r2SCAN predicts that ordered TlI0.5Br0.5 (R-3m) has an electronic part of the relative permittivity at the r²SCAN level of 5.20. r2SCAN+U gives OV (Cm) a computed direct gap Eg^dir of 2.10 eV. r2SCAN predicts that As3KLa2Pt3 (P3m1) has an average volume per atom of 23.9 Å3/atom. r2SCAN predicts that La2FeSb4 (P-4m2) has a maximum local moment m_max of 2.84 μ_B, a μ_0M_s of 0.00 T, an absolute spin polarisation at the Fermi level of 0.0 % and an energy of the lowest non-ferromagnetic order relative to the ferromagnetic state of -173 meV per magnetic atom. r2SCAN gives NaMnF5 (C2/m) a density of 3.05 g cm⁻³, an energy above the convex hull of competing phases of 26 meV/atom and an energy of cohesion of 4.03 eV/atom. PBEsol, at 300 K with vibrations gives PtTi (Pnma) a finite-temperature volume V at 300 K (DFT-PBEsol, vibrations included) of 15.39 Å3/atom. In experiments on PtTi (Pm-3m), the volume is 16.26 Å³/atom (diffraction). r2SCAN predicts that CoN2W (P63/mmc) has a density of 11.60 g cm⁻³, an energy above the convex hull of competing phases of 117 meV/atom, an energy of cohesion of 5.80 eV/atom and a DOS at EF of 0.03 per eV per atom. r2SCAN predicts that TmMn6GaGe5 (Cmm2) has an average volume per atom of 15.3 Å3/atom. r2SCAN predicts that B5ReScW3 (Cmcm) has a modulus of rigidity of 224 GPa and an elastic modulus of 543 GPa. r2SCAN+rVV10 predicts that LaRhSi (P4/nmm) has a density of 7.13 g cm⁻³, an energy above the convex hull of competing phases of 43 meV/atom, an energy of cohesion of 5.95 eV/atom and a DOS at EF of 0.58 per eV per atom. r2SCAN predicts that CaLaNi10 (P-4m2) has a maximum local moment m_max of 1.02 μ_B, a μ_0M_s of 0.41 T, an absolute spin polarisation at the Fermi level of 76 % and an energy of the lowest non-ferromagnetic order relative to the ferromagnetic state of 16 meV per magnetic atom. r2SCAN gives USc2Rh5B2 (P4/mbm) (remark: the magnetic order is undecided) a net spin moment of 0.18 μ_B/atom. r2SCAN predicts that ZrTiB4 (Cmmm) has a density of 5.17 g cm⁻³, an energy above the convex hull of competing phases of 256 meV/atom, an energy of cohesion of 6.69 eV/atom and a DOS at EF of 0.11 per eV per atom. r2SCAN predicts that CuFe2Mn2 (P4/nmm) has a maximum local moment m_max of 3.65 μ_B, a μ_0M_s of 0.00 T, an absolute spin polarisation at the Fermi level of 0.0 % and an energy of the lowest non-ferromagnetic order relative to the ferromagnetic state of -143 meV per magnetic atom. r2SCAN predicts that Ca2Co11Ni6 (R-3m) has a density of 7.51 g cm⁻³, an energy above the convex hull of competing phases of 78 meV/atom, an energy of cohesion of 4.40 eV/atom and a DOS at EF of 0.84 per eV per atom. PBE predicts that MoOs2Ir (Cmcm) has an average volume per atom of 14.6 Å3/atom. r2SCAN+rVV10 gives GeTiY (P4/nmm) a net spin moment of 0.16 μ_B/atom. r2SCAN+rVV10 predicts that CsTiCl3 (Cmcm) has a maximum local moment m_max of 1.35 μ_B and a μ_0M_s of 0.00 T. r2SCAN predicts that PtO (P42/mmc) has a modulus of rigidity of 45 GPa and an elastic modulus of 127 GPa. r2SCAN+D4 gives ClGeH3 (Cmc21) a lattice energy of 40.2 kJ/mol. r2SCAN predicts that Co15Lu2Ni2 (R-3m) has a density of 9.58 g cm⁻³, an energy above the convex hull of competing phases of 27 meV/atom, an energy of cohesion of 4.77 eV/atom and a DOS at EF of 0.86 per eV per atom. r2SCAN gives Fe2Mo3N6 (P-31m) (remark: the magnetic order is undecided) a net spin moment of 0.42 μ_B/atom. r2SCAN gives B6Lu (Pm-3m) an average volume per atom of 9.6 Å3/atom. r2SCAN+U+rVV10 gives CoCsFeO4 (I-4) a computed bandgap of 1.79 eV. r2SCAN+rVV10 gives Cl5Rb3Zn (Fm-3m) an incompressibility of 13 GPa. r2SCAN predicts that double perovskite F6InK2Li has a density of 3.77 g cm⁻³, an energy above the convex hull of competing phases of -16 meV/atom and an energy of cohesion of 4.13 eV/atom. r2SCAN gives CoF6LiPd (C2/m) an average volume per atom of 11.4 Å3/atom. r2SCAN+rVV10 predicts that Cs2P2Se6 (Immm) has a formation energy of -0.67 eV/atom. r2SCAN+rVV10 predicts that LiSe4TlZn2 (I-42m) has a density of 5.61 g cm⁻³, an energy above the convex hull of competing phases of 4 meV/atom and an energy of cohesion of 3.04 eV/atom. r2SCAN gives LaNi2Ge2 (I4/mmm) (no spin) a computed bandgap of 0.00 eV. Measurements on LaNi2Ge2 (I4/mmm) find a band gap of 0 eV (a metal, no gap). HSE06 gives monoclinic BaBiO3 (C2/m) a computed bandgap of 0.69 eV. r2SCAN+rVV10 gives spinel CdGa2O4 a density of 6.62 g cm⁻³, an energy above the convex hull of competing phases of -9 meV/atom and an energy of cohesion of 4.60 eV/atom. Experiment gives CdGa2O4 (Fd-3m) a density of 6.62 g/cm³ (spinel, X-ray density).